Calculated properties

At the DFT-r2SCAN level, silver indium selenide [R-3m, rhombohedral] shows a N(E) within ~0.2 eV of EF of 0.223 states/eV per atom and a Fermi velocity averaged over the Fermi surface of 3.520 10⁵ m/s. According to SCAN, rock-salt gallium telluride (at a pressure of 6 GPa) has a N(E) within ~0.2 eV of EF of 0.327 states/eV per atom and a Fermi velocity averaged over the Fermi surface of 13.69 10⁵ m/s. At the DFT-HSE06 level, Ge2 Si3 Sn3 [P3m1, trigonal] (at a pressure of 2 GPa) shows a N(E) within ~0.2 eV of EF of 0.116 states/eV per atom. According to PBEsol+SOC, L10 FeNi [P4/mmm] (-2.4% uniaxial strain along [001]) has a N(E) within ~0.2 eV of EF of 0.652 states/eV per atom, a largest single-site spin moment (m_max) of 2.568 μB and a maximum on-site orbital magnetic moment (absolute value) of 0.053 μB. Measurements on unstrained FeNi (alloy, Fm-3m) find an ordered moment of 2.6 μB (for Fe, neutron diffuse scattering). At the DFT (LDA) level, Ir8 W1 [I4/mmm, tetragonal] shows a N(E) within ~0.2 eV of EF of 0.761 states/eV per atom. At the rev-vdW-DF2 level, CaAg6Ge2 [P4/mmm] (-2% biaxial strain in the (001) plane) shows a N(E) within ~0.2 eV of EF of 0.319 states/eV per atom. According to AM05, Co1 Ni1 Pt2 [P-6m2, hexagonal] has a N(E) within ~0.2 eV of EF of 1.318 states/eV per atom, a spin polarization ratio near the Fermi energy of -70.15 % and a largest single-site spin moment (m_max) of 1.939 μB. According to DFT-r2SCAN, Ca1 Cd1 Ga3 [I-4m2, tetragonal] has a N(E) within ~0.2 eV of EF of 0.204 states/eV per atom, a VRH shear modulus G of 34.51 GPa, a modulus of elasticity (Hill average) of 86.54 GPa, a single-crystal elastic constant C11 of 97.12 GPa, a single-crystal elastic constant C12 of 38.51 GPa and a single-crystal elastic constant C13 of 30.82 GPa.